According to HSE06, Ba2CuO2F2 (space group I4/mmm) (remark: doubtful: it includes the strain energy of another functional's geometry) has a formation energy of -2.66 eV per atom.
According to evGW@r²SCAN, CaRbH$_{3}$ (space group Pm$\bar{3}$m, cubic) (+0.8% biaxial strain in the (001) plane) has a theoretical band gap of 7.32 eV.
According to mTASK, MgTe (space group R$\bar{3}$m, rhombohedral) has a hole mass (harmonic mean over directions) of 0.571 m_e.
According to revM06, Ga$_{2}$Te$_{2}$ClBr (space group Cm, monoclinic) (on the lattice of Al2Te2ClBr) has a theoretical smallest direct gap of 3.605 eV.
At the PBEsol level, Pt$_{2}$SrBaSi$_{2}$ (space group P$\bar{6}$m2, hexagonal) shows a volume of 23.8 Å³ per atom.
At the BEEF-vdW level, antiperovskite InLa$_{3}$O shows a lowest optical phonon at the zone centre (negative if imaginary) of 84.99 cm⁻¹.
At the HSE06+D3 level, Ge$_{3}$As$_{2}$Sb (space group C2/m, monoclinic) (-1.5% biaxial strain in the (001) plane) shows a lattice constant a of 16.06 Å, a lattice constant b of 3.829 Å, a lattice constant c of 9.794 Å, a density of 5.508 g/cm³, a mean distance to the nearest neighbour of 2.475 Å and a shortest distance from Ge to its first shell of neighbours of 2.436 Å.
At the r2SCAN level, Zn$_{2}$Ba$_{2}$PAsO (space group Cm, monoclinic) shows a mean electron effective mass of 0.31 electron masses.
According to Stillinger-Weber (force field), Hg$_{2}$Zn$_{2}$SeTe$_{3}$ (space group P3m1, trigonal) has a shear modulus (Hill average) of 17.92 GPa, a Young's modulus (Hill average) of 47.92 GPa, an elastic constant C11 of 75.97 GPa, an elastic constant C12 of 38.19 GPa, an elastic constant C13 of 34.37 GPa and an elastic constant C33 of 75.28 GPa.
According to TASK, SnO$_{2}$ (space group P6$_{2}$22, hexagonal) has a mean electron effective mass of 0.39 electron masses. In the lab, SnO2 (P42/mnm) shows an electron mass of 0.3 m_e (density-of-states).
According to HSE06, Cu$_{4}$PdSr (space group P$\bar{6}$m2, hexagonal) (+1.5% biaxial strain in the (0001) plane, other dimensions held) has a theoretical band gap of 0.00 eV.
At the PBEsol level, Cd$_{6}$S$_{2}$SeTe$_{3}$ (space group Cm, monoclinic) (+1% biaxial strain in the (001) plane) shows a mean electron effective mass of 0.05 electron masses.
According to PBEsol, PtCo$_{2}$Fe$_{4}$Mn (space group I4/mmm, tetragonal) (remark: without LO-TO splitting) has a highest zone-center phonon frequency of 319 cm⁻¹.
According to r2SCAN, Co$_{2}$Ru$_{2}$MoNb (space group Cm, monoclinic) (-1% biaxial strain in the (001) plane) has a theoretical band gap of 0.00 eV.
At the r2SCAN level, cubic SnK$_{2}$Cl$_{6}$ (space group Fm$\bar{3}$m, cubic) shows a theoretical band gap of 2.98 eV.
According to PBEsol, V$_{5}$Se$_{4}$ (space group I4/m, tetragonal) (+1.5% uniaxial strain along [100]) has a theoretical band gap of 0.00 eV.
At the MACE-MPA-0+D3(BJ) (machine-learned potential) level, GaScN2 (space group P-3m1) shows a volume of 12.0 Å³ per atom.
At the PBEsol+U level, Lu3O (space group P6322) shows a density of states within about 0.2 eV of the Fermi level of 1.052 states/eV per atom.
At the PBEsol level, CoFe$_{5}$MnGe (space group P2/m, monoclinic) (+3% biaxial strain in the (100) plane) shows a net magnetic moment of 1.81 μB per atom.
At the PBEsol level, MnMgSe$_{2}$ (space group P$\bar{4}$m2, tetragonal) (remark: without LO-TO splitting) shows a highest zone-center phonon frequency of 285 cm⁻¹.
At the LDA level, Ga2Se2Te (space group I41md) (-1.5% biaxial strain in the (001) plane) shows a volume of 26.9 Å³ per atom. When unstrained Ga2Se2Te (I41md) is measured, the volume is 28.26 Å³/atom (diffraction).
According to PET-OMat-S (machine-learned potential), Fe$_{6}$TiGe$_{4}$Si$_{2}$ (space group P6/mmm, hexagonal) has a bulk modulus of 145 GPa.
At the r2SCAN level, RhNiF$_{6}$ (space group P$\bar{3}$1c, trigonal) shows a largest spin moment on one atom of 1.789 μB.
At the HSE06 level, CuSr$_{2}$O$_{2}$I (space group R$\bar{3}$m, rhombohedral) (-0.8% biaxial strain in the (0001) plane) shows a volume of 23.8 Å³ per atom.